Calculated properties

* hexagonal LaAu3Al2 intermetallic [P6/mmm]: RPA@r2SCAN ΔE_f -0.58 eV atom⁻¹
* trigonal ScTiSnN (scandium titanium tin nitride) [P-3m1]: RPA@r2SCAN ΔE_f -1.21 eV atom⁻¹
* orthorhombic C4H9NO3 [P212121]: r2SCAN+D4 ΔE_f -0.56 eV atom⁻¹ [experimental value: formation enthalpy -776.3 kJ/mol]
* orthorhombic Pb2MgSe3 (lead magnesium selenide) [Immm]: LAK (remark: doubtful: it includes the strain energy of another functional's geometry) ΔE_f -0.84 eV atom⁻¹